First-principles data

formula	symmetry	system	experimental value	theory	remark	result
K2PbBr6	P4/mnc	-	-	PET-MAD-S 1.6 (machine-learned potential)	-	formation enthalpy -1.35 eV atom⁻¹
PdNiAg2	Pmmm	under biaxial strain of -0.8% in the (010) plane	-	SevenNet-l3i5 (machine-learned potential)	-	atomic volume 15.7 A^3/atom
B20 MnGe	-	-	-	LDA	doubtful: it includes the strain energy of another functional's geometry	formation enthalpy -0.09 eV atom⁻¹
cubic perovskite PbMoO3	-	-	-	PBEsol	-	formation enthalpy -1.61 eV atom⁻¹
CsCl-type CsBr	Pm-3m	-	band gap 7.3 eV (CsCl type, mostly low-temperature values)	r2SCAN	-	theoretical smallest direct gap 5.175 eV
Sc2V2CoCu	P4/mmm	-	-	PBEsol	-	D_calc 5.835 g/cm^3; avg. NN distance r_NN 2.645 angstrom; lattice parameter a 2.931 angstrom; c 10.41 angstrom; average distance from the Co site to its 8 nearest neighbors 2.499 angstrom
HfZr2S6	-	freestanding sheet, +3% in-plane uniaxial strain perpendicular to the shortest lattice vector	-	HSE06@PBE	-	E_vac − E_VBM 6.90 eV
HfVTe4	-	freestanding sheet	-	PBE	-	work function φ 4.75 eV
TiTaCN	P4/mmm	-	-	r2SCAN	without LO-TO splitting	highest Γ-point phonon frequency 611 cm^-1
Ru	Fm-3m	-	Ru (P63/mmc): volume 13.57 Å³/atom (diffraction)	LDA	-	atomic volume 13.1 A^3/atom
SnGe2SiO8	Imm2	under 8 GPa	-	r2SCAN	-	harmonic mean of the directional hole effective masses 1.296 m₀
B2 CsCl	-	under biaxial strain of -1.5% in the (001) plane	-	PBE	-	strain energy per atom 1.949 meV atom⁻¹; mean in-plane stress (negative in compression) -0.566 GPa
Cd2Zn2S3Se	P3m1	-	-	PBE	-	formation enthalpy -0.73 eV atom⁻¹
ordered ZnSe0.5Te0.5	P-4m2	under biaxial strain of -0.5% in the (100) plane	-	PBEsol	-	atomic volume 24.9 A^3/atom
zinc-blende GaBi	F-43m	-	-	r2SCAN	-	T_m 602.6 K
Ga3N2As	P3m1	-1% biaxial strain in the (0001) plane	-	LDA	-	D(E) averaged from about 0.2 eV below to about 0.2 eV above E_F 0.124 states/eV per atom
cubic perovskite YAlO3	Pm-3m	-	-	r2SCAN	-	theoretical band gap E_g 3.42 eV
Si3C	R3m	-	-	r2SCAN	without LO-TO splitting	highest Γ-point phonon frequency 727 cm^-1
GeBi2S2Te2	I-4m2	-	-	PBE0	-	theoretical smallest direct gap 0.564 eV
Ru9Pt	P-6m2	-1% biaxial strain in the (10-10) plane	-	PBEsol	-	atomic volume 13.3 A^3/atom
HfMnC	I-4m2	on the lattice of NbMnC	-	PBE	-	D(E) averaged from about 0.2 eV below to about 0.2 eV above E_F 0.811 states/eV per atom
Hg2AsI	R3m	-	-	SevenNet-0 (machine-learned potential)	-	modulus of rigidity (Hill average) 4.68 GPa; E_Hill 12.89 GPa; elastic stiffness c11 42.03 GPa; elastic stiffness c12 26.47 GPa; elastic stiffness c13 5.79 GPa; elastic stiffness c33 19.13 GPa
ordered W0.25Mo0.75Te2	Imm2	-	-	r2SCAN+rVV10	doubtful	effective mass of electrons 0.50 m₀
GaAl2B2N5	Cm	uniaxial strain ∥ [001]: +2%	-	PBEsol	-	effective mass of electrons 0.41 m₀
ordered W0.25Mo0.75S2	Pmm2	under biaxial strain of -0.75% in the (010) plane	-	GFN1-xTB (tight binding)	doubtful: it relaxed to a cell whose proportions differ from the given one's by over 8%	atomic volume 17.4 A^3/atom
diamond cubic Si	Fd-3m	at 1.5 GPa	Si (Fd-3m) at ambient pressure: volume 20.02 Å³/atom (300 K, diffraction)	Tersoff (force field)	-	atomic volume 19.7 A^3/atom
211 MAX phase Nb2AlC	-	under biaxial strain of +1.5% in the (0001) plane	-	PET-OMat-S (machine-learned potential)	-	strain energy per atom 4.693 meV atom⁻¹; mean in-plane stress (negative in compression) 3.377 GPa
B3Sb2As	Imm2	-	-	PET-OMat-S+D3(BJ) (machine-learned potential)	-	formation enthalpy 0.27 eV atom⁻¹
ordered Ga0.75Al0.25As	P3m1	-	Ga0.75Al0.25As (alloy, F-43m): band gap 1.81 eV (film, 300 K, direct, reflectivity)	LDA	-	theoretical smallest direct gap 0.633 eV
SnSTe	R3m	under 2 GPa	-	PBE+D3(BJ)	-	theoretical band gap E_g 0.00 eV
Al3V3N8	P-6	-	-	LDA	-	atomic volume 12.1 A^3/atom
Pt2InAs	Pmn21	-	-	PBEsol	-	atomic volume 17.7 A^3/atom